Calculated properties

Compound, Symmetry, System, experimental value, Method, Magnetic moment [Bohr magnetons per atom]
GeMnO3, "R-3, #148", in the unit cell of GeTiO3, -, rev-vdW-DF2, 0.60
Pb2CaFeO4, "Pmmm, #47", -, -, DFT (r2SCAN), 0.48
VAu4, "I4/m, #87", -, saturation moment per atom = 0.184 μB (Ni4Mo type), DFT (r2SCAN), 0.45
Mo3ReS4Se4, "P3m1, #156", ε_biax = -1.5% in the (0001) plane, -, PBE+D3(BJ), 0.04
FeGeO3, C2/c, +3% biaxial strain in the (001) plane, -, DFT-PBE, 0.80
Sr2Co5Cd5, P-6m2, -, -, DFT-PBE, 0.58
RbBaCrO3, "Cmce, #64", -, -, PBE+U, 0.50
Mn3Ge, "Pm-3m, #221", -, "Mn3Ge (D0_22, I4/mmm): saturation moment per atom = 0.23 μB (298 K, composition Mn3.4Ge)", DFT-PBE, 1.27
CdCo2O3, C2/m, -, -, DFT-PBE, 0.00
B2 RhFe, Pm-3m, -, "saturation moment per atom = 1.85 μB (CsCl-type, polycrystal, 52.0 at.% Rh; high-temperature ferromagnetic phase, extrapolated to 0 K, magnetization)", DFT-PBE, 2.08
BaFeCO2, "P4/mmm, #123", -, -, vdW-DF-C09, 0.33
Co2RhNiP2, "P-62m, #189", +2% axial strain in the [0001] direction, -, DFT (r2SCAN), 0.27
FeNbS4, "P-6m2, #187", "collinear AFM, moments changing sign from one (0001) plane to the next", -, PBE+D3(BJ), 0.00
ScCuMn2S4, P4/mmm, -, -, DFT-PBEsol, 0.32
rhombohedral BiFeO3, -, -, "BiFeO3 (perovskite): saturation moment per atom = 0.01 μB (in a saturating field, 5 K, weak ferromagnetism of canted antiferromagnet, epitaxial film, SQUID magnetometry)", MS2, 0.00
ZnMnTe2, "Pmmm, #47", -, -, TPSS, 0.00
ZrTiV2O8, C222, -1.5% uniaxial strain along [100], -, DFT (LDA), 0.16
awaruite (Ni3Fe), -, at 5 GPa, "Fe0.25Ni0.75 (Pm-3m) at ambient pressure: saturation moment per atom = 1.22 μB (single crystal, 300 K, atomically ordered, volume magnetization)", DFT (r2SCAN), 1.31
RhNi2, P-3m1, -, -, DFT-PBEsol, 0.62
MnNBr, "P-6m2, #187", in the unit cell of ReNBr, -, rVV10, 0.74
La2MnN2Cl2, "I4/mmm, #139", -, -, DFT-PBE, 0.46
Ba3CaMn4F16, "Cm, #8", -, -, DFT (r2SCAN), 0.00
NaCl-type TbN, -, -1.6% axial strain in the [111] direction, unstrained TbN (Fm-3m): saturation moment per atom = 4.25 μB (low-temperature saturation moment), DFT-PBEsol, 3.04
Mn2Co3Ni3, "P-4m2, #115", -, -, DFT-PBEsol, 1.18
Ni2MnIn, Fm-3m, -, saturation moment per atom = 1.1 μB, DFT-PBE, 1.06
VFeNi6, "Fm-3m, #225", -, -, DFT-PBEsol, 0.61
CrP, "P63/mmc, #194", -, -, DFT-PBEsol, 0.57
Ti4CrAlN2, "P-6m2, #187", -0.5% axial strain in the [0001] direction, -, WC, 0.30
Rb3FeSn2O7, "C2/c, #15", -, -, DFT (r2SCAN), 0.39
Pb2TiRuO6, "Pmm2, #25", ε_biax = -0.8% in the (001) plane, -, hybrid DFT (HSE06), 0.20
SmAgGa3, "I-4m2, #119", -, -, DFT-PBE, 1.16
LaFeTi2O6, "I-42m, #121", in the unit cell of LaFeSc2O6, -, DFT (r2SCAN), 0.44